Formula	Symmetry	Case	measured	Method	Remark	Result
Ga3P2As	P3m1, no. 156	-	-	PET-OMat-S (machine-learned potential)	without LO-TO splitting	highest phonon wavenumber at q = 0 (without LO–TO splitting) 355 cm⁻¹
AgHgN	P-6m2, no. 187	-	-	r²SCAN+D3(BJ)	-	density of states within about 0.2 eV of the Fermi energy 0.097 states/eV per atom
half-Heusler LuPtBi	-	-	-	LAK	doubtful	density of states within about 0.2 eV of the Fermi energy 0.061 states/eV per atom
ordered Cd0.5Zn0.5Se	R-3m, no. 166	-	-	DFT (PBE)	-	enthalpy of formation -0.4 eV/atom
delta-hafnium(III) nitride	-	-	volume 11.53 Å³/atom (diffraction)	DFT-LDA	-	atomic volume 11 Å^3/atom
V3PdCu3Mg	P4mm	+2.4% biaxial strain in the (001) plane	-	r2SCAN meta-GGA	doubtful: the average over energy may be far from the value at the Fermi level itself, and can even change the other way	density of states within about 0.2 eV of the Fermi energy 0.544 states/eV per atom
YNbN2S	P-6m2, no. 187	uniaxial strain ε = +1% along [0001]	-	rSCAN	-	theoretical direct band gap 0.639 eV
LiCuO	Cmcm, no. 63	-	LiCuO (I4/mmm): formation enthalpy -1.354 eV/atom (powder, 298 K, oxide melt drop solution calorimetry)	DFT (PBE)	-	enthalpy of formation -1.1 eV/atom